Formula  Symmetry  Method  Cell volume per atom [Å3/atom]  measured
intermetallic Ir₂MgAl  P4/mmm, tetragonal  DFT-LDA  14  -
TiS3  P21/m  HSE06+D3  18  volume 18.12 Å³/atom (293 K, diffraction)
Bi2WO6  C2/m  PET-OMat-S+D3(BJ) (machine-learned potential)  14  volume 14.40 Å³/atom (diffraction)
ZrSn₄S₂Se₈  Cm, monoclinic  SevenNet-0+D3(BJ) (machine-learned potential)  24  -
TiAuIn2  P4/mmm  SOGGA  18  -
TaMo₃Se₄S₂Te₂  Cm, monoclinic  rVV10  22  -
Y6As5Bi  C2/m  GGA-PBEsol  25  -
α-cristobalite SiO₂  -  non-SCC DFTB (tight binding)  14  volume 14.36 Å³/atom (301 K, diffraction)
B₄As₃P  P6₃mc, hexagonal  GGA-PBEsol  13  -
Mo12NiPtGa2  Fm-3  SevenNet-0 (machine-learned potential)  15  -
SnGe₂Si₅  P4̄2m, tetragonal  GGA-PBEsol  22  -
intermetallic PtAu₅  Cmmm, orthorhombic  PET-OMat-S (machine-learned potential)  17  -
intermetallic YInSn  P3m1, trigonal  GGA-PBEsol  26  -
lead gallium oxide PbGa₂O₄  Fd3̄m, cubic  HSE  13  PbGa2O4 (P1): volume 15.07 Å³/atom (diffraction)
barium strontium silver oxide BaSr₂Ag₃O₆  C2/m, monoclinic  r²SCAN  15  -
intermetallic Mg₃RuPd₂In₃  P6̄2m, hexagonal  GGA-PBEsol  18  -